β-cristobalite silicon(IV) oxide (I-42d), (110) face, slab thickness = 10.6 Å; PBE; IP: 8.16 eV [lab value: SiO2 (amorphous): ionisation energy = 9.4 eV]
ordered In0.75Ga0.25Te0.5Se0.25S0.25, 2D sheet; PBE; electron affinity: 4.39 eV
NbAs2 (C2/m); HSE06; computed bandgap energy: 0.00 eV [lab value: band gap = 0 eV (a metal, no gap)]
LaAu (Cmcm), (010) face, slab thickness = 11.4 Å; PBEsol; WF: 2.80 eV
Sc2ZrAs2Se2 (Pmmm), S substituting for Se (next to 2 Sc and 2 Zr), 1 in 8; r²SCAN (remark: doubtful: it includes the strain energy of another functional's geometry); substitution energy: -0.33 eV
tetragonal gamma-lithium aluminium oxide; PBEsol+D3 (remark: doubtful: it includes the strain energy of another functional's geometry); formation energy from the elements: -2.80 eV/atom [lab value: formation enthalpy = -1190 kJ/mol (298 K, Kubaschewski's thermochemical tables)]
1T-hafnium(IV) sulfide; HSE06@PBE; computed minimum direct band gap: 2.806 eV
CoPdNi2 (C2/m); EAM (force field) (remark: without LO-TO splitting); highest phonon wavenumber at q = 0 (without LO–TO splitting): 284 cm⁻¹
rhombohedral elemental bismuth (R-3m), (0001) face, slab thickness = 11.5 Å; PBE (remark: doubtful); mean density of states in a window of roughly ±0.2 eV centred on E_F: 0.094 states/eV per atom
ordered In0.5Ga0.5Se (P-3m1), lead atom occupying an indium lattice site (Pb_{In}), -1.2% equibiaxial strain parallel to (0001), Pb doping level 12.5%; PBE+D3(BJ); lattice parameter a: 3.847 Å; unit-cell parameter c: 16.63 Å; average bond length at the dopant site (4 nearest neighbors): 2.771 Å; relative variation of the volume per atom: 0.878 %
MoSi2-type Cr2Al; AM05; mean density of states in a window of roughly ±0.4 eV centred on E_F: 0.767 states/eV per atom
β-Ti3Au (Pm-3n); r²SCAN; mean density of states in a window of roughly ±0.4 eV centred on E_F: 1.004 states/eV per atom
FeNiB2 (Pmn21), (100) surface, 6.1 Å film; PBE (remark: doubtful); surface energy per unit area: 2.98 J m⁻²
cubic barium dichloride, (111) face, slab thickness = 8.4 Å; r²SCAN; mean nearest-neighbour (NN) spacing: 3.149 Å; slab thickness d between the centres of the outermost atoms: 6.396 Å; shortest interatomic distance: 3.129 Å
SnSi2Ge3 (P1), neutral native tin interstitial (Sn_{i}), 24-site supercell, all Δμ = 0 relative to the elemental phases; PET-OMat-S (machine-learned potential); ΔE_f: 2.58 eV
bismuth tellurium iodide, silicon atom occupying a bismuth lattice site (Si_{Bi}) in a sheet, +0.75% in-plane biaxial strain, 8.33% Si doping; HSE06 (remark: doubtful); computed largest gap near E_F: 0.916 eV